DFT-PBEsol predicts that orthorhombic Al2Ga2PSb3 [Amm2] (pressurized to 1 GPa) has a distance from phosphorus to the furthest atom in its first coordination sphere of 2.471 Å and a relative volume change of -1.633 %.
revPBE predicts that trigonal Ga3AsBi2 [P3m1] has a cell volume per atom of 31.7 Å^3/atom.
DFT (LDA) gives fluorite-type cobalt disilicide (uniaxial [111] strain of +2.4%, laterally clamped) a DOS within ~0.2 eV of EF of 0.342 states/eV per atom, a Fermi-surface average of vF of 7.448 10⁵ m/s, a total energy per atom referenced to zero strain of 7.123 meV/atom and a longitudinal stress in uniaxial tension (+) or compression (−) of 7.466 GPa.
PBE+D3(BJ) predicts that monoclinic arsenic triselenide [P2_1/c] has a cell volume per atom of 24.1 Å^3/atom. Measurements on it find a volume of 25.62 Å³/atom (diffraction).
PET-OMat-S (machine-learned potential) gives rhombohedral In3Ga3WO12 [R3] (remark: without LO-TO splitting) a top zone-centre optical mode of 828 cm⁻¹.
DFT-r2SCAN predicts that HgTe [F-43m] has a melting temperature of 805.5 K. When it is measured, the melting point is 943 K (handbook value).
DFT-r2SCAN predicts that Au2CuAl [P-6m2] (at 4 GPa) (remark: doubtful) has a DOS within ~0.2 eV of EF of 0.206 states/eV per atom.
DFT-PBEsol gives trigonal ordered In0.5Al0.5N [P3m1] (pressurized to 20 GPa) a cell volume per atom of 11.7 Å^3/atom.
DFT-r2SCAN predicts that rhombohedral GaAl2B2N5 [R3m] (in the unit cell of InAl2B2N5) has a mh* (harmonic average over directions) of 0.649 m0.
MACE-MPA-0 (machine-learned potential) gives trigonal GeSi2 [P-3m1] ((0001) in-plane biaxial strain of +3.6%, no out-of-plane cell relaxation) a total energy per atom referenced to zero strain of 31.19 meV/atom and a half-trace of the in-plane stress tensor (compression negative) of 5.950 GPa.
DFT (LDA) predicts that Ga2Al2N3Sb [Pm] has a cell volume per atom of 14.1 Å^3/atom.
PBE+D3(BJ) predicts that trigonal MgCdZn2S4 [P3m1] (uniaxially strained by +1.5% along [11-20]) has a theoretical band-gap energy of 1.78 eV.
DFT (LDA) predicts that trigonal Ge2As2Te5 [P-3m1] (uniaxial [11-20] strain of +3%, laterally clamped) has a total energy per atom referenced to zero strain of 7.327 meV/atom and a longitudinal stress in uniaxial tension (+) or compression (−) of 3.161 GPa.
SevenNet-l3i5 (machine-learned potential) predicts that rhombohedral Mg2AlGa3O8 [R-3m] has a bulk elastic modulus of 166 GPa.
SevenNet-l3i5 (machine-learned potential) gives tetragonal ordered Cd0.6Zn0.4S [I4/mmm] (remark: without LO-TO splitting) a top zone-centre optical mode of 272 cm⁻¹.
SCAN predicts that trigonal Mo2SSe2Te [P3m1] (P3m1 ordered phase, 27% dissimilar pairs) (remark: doubtful: it includes the strain energy of another functional's geometry) has a formation energy from the elements of -0.63 eV atom⁻¹.